compound, symmetry, case, theory, remark, volume [A^3/atom], observed
In4O4SeS, "P-6m2, #187", +1% biaxial strain parallel to (0001), SevenNet-0 (machine-learned potential), -, 16, -
rhombohedral AlBiO3, "R3c, #161", -, PBE, -, 12, -
AlSc2YN4, "C2/m, #12", -2% biaxial strain parallel to (100), PET-OMat-S (machine-learned potential), -, 11, -
MgZnO2, R-3m, +1.5% uniaxial strain along [11-20], PBEsol+D3, -, 9, -
CuSbPCl, "P3m1, #156", -2.25% biaxial strain parallel to (0001), LDA, -, 20, -
SiO2, Fd-3m, -1.2% uniaxial strain along [111], PET-OMAD-S+D3(BJ) (machine-learned potential), -, 17, unstrained SiO2 (Fd-3m): volume 15.04 Å³/atom (diffraction)
VNa3O4, "I-42m, #121", at a pressure of 4 GPa, PBE, -, 14, -
AlMn3C, "Pm-3m, #221", at a pressure of 10 GPa, PBE, -, 11, -
SnGe3Si2N8, "Pm, #6", -, MACE-MPA-0 (machine-learned potential), -, 13, -
MnFeIn4O8, F-43m, -1% biaxial strain in the (001) plane, PBEsol, not the ground state, 13, -
W2MoSi6, C222, +1.6% biaxial strain in the (100) plane, PET-MAD-S 1.6 (machine-learned potential), -, 14, -
ordered W0.5Mo0.5Co3, "P-6m2, #187", uniaxially strained by -1% along [11-20], PBE, -, 11, -
HfSi3C2Ge2, "Cm, #8", -, LDA, -, 14, -
ScGe2SbTe5, "P3m1, #156", +1% biaxial strain parallel to (0001), rev-vdW-DF2, -, 29, -
ordered MgS0.5Se0.5, "P-4m2, #115", -, PBEsol, -, 24, -
Ru3PbO8, "Cmmm, #65", -1.5% biaxial strain parallel to (001), PBEsol, -, 11, -
RuSi2, "Fm-3m, #225", -, PBE, -, 15, -
ordered SnS1.5Se0.5, "Pm, #6", +3% biaxial strain parallel to (100), LDA, -, 23, -
InBN2, "Cm, #8", at a pressure of 12 GPa, rev-vdW-DF2, -, 10, -
GeSi7, P-4m2, -, PBE, -, 21, -
Ir6Pt, R-3m, +1% uniaxial strain along [0001], GFN1-xTB (tight binding), -, 16, -
Zr2HfN3, P-3m1, -, rev-vdW-DF2, -, 12, -
NiCo2FeB4, "Pm, #6", -2% biaxial strain parallel to (010), PET-OMat-S (machine-learned potential), -, 8, -
Ni2PdPt, "C2/m, #12", uniaxially strained by +1% along [100], EAM (force field), -, 13, -
Mn, Fmmm, -, PET-OMat-S (machine-learned potential), -, 11, Mn (I-43m): volume 12.20 Å³/atom (diffraction)
ZnCd2MgS4, "Pm, #6", +2.4% biaxial strain parallel to (001), r2SCAN+D4, -, 23, -
TiMo3Se3Te5, P3m1, +3% biaxial strain in the (0001) plane, rev-vdW-DF2, -, 25, -
TaW3Si5, "Cm, #8", -, r²SCAN, -, 14, -
Na3OCl, "Pm-3m, #221", -1% biaxial strain parallel to (001), PBE, -, 19, unstrained Na3OCl (Pm-3m): volume 18.18 Å³/atom (diffraction)
shandite Sn2Co3S2, -, ↑↓↑↓ spin stacking of (0001) planes, PBE, -, 16, Sn2Co3S2 (R-3m): volume 15.54 Å³/atom (diffraction)
Ge6SSe3Te2, "Cm, #8", -, MACE-MPA-0 (machine-learned potential), -, 25, -
In5Ba6N, "R-3c, #167", -3.6% biaxial strain parallel to (11-20), PBE, -, 35, "unstrained In5Ba6N (R-3c): volume 35.98 Å³/atom (293 K, diffraction)"